Simulation summary

Task: estimate the BLYP result for tremolite Ca₂Mg₅Si₈O₂₂(OH)₂.
Answer: volume 12 Å³/atom
Experimentally, it has a volume of 11.04 Å³/atom (diffraction).

Q: What does revTPSS give for L21-Ni₂TiAl?
A: The volume is 12 Å³/atom.

Task: estimate the optB86b-vdW result for monoclinic nickel diphosphide.
Answer: lattice constant a 6.405 Å, lattice constant b 5.609 Å, lattice constant c 5.620 Å and cell angle β 119.58 degrees
As measured, it has a = 6.374, b = 5.616, c = 5.629 Å (single crystal, 100 K, single-crystal X-ray diffraction, on the paper's own axes).

Task: estimate the HSEsol result for C15 GdAl₂.
Answer: magnetic moment 2.5 μB/atom
Experimentally, it has a saturation moment per atom of 2.32 μB (C15).

Q: What does vdW-DF3-opt2 give for LaNiO₂ in P4/mmm?
A: The computed band gap is 0.0 eV.

Task: estimate the PBE0 result for Sr2CdGe2OS6 in P-421m (on the r2SCAN structure).
Answer: computed least direct gap 4.35 eV
As measured, it has a band gap of 3.62 eV (tetragonal).

Task: estimate the PBE+U result for triclinic CuWO4 in P-1.
Answer: lattice constant a 4.887 Å, lattice constant b 4.936 Å, lattice constant c 6.100 Å, cell angle α 86.34 degrees, cell angle β 78.94 degrees and cell angle γ 85.01 degrees
As measured, CuWO4 (P-1) has a = 4.709, b = 5.845, c = 4.884 Å (triclinic cuproscheelite, powder x-ray diffraction, on the paper's own axes).

Q: What does r²SCAN give for Nd₄InSbS₉ in P4₃2₁2?
A: The volume is 24 Å³/atom.
As measured, it has a volume of 23.53 Å³/atom (293 K, diffraction).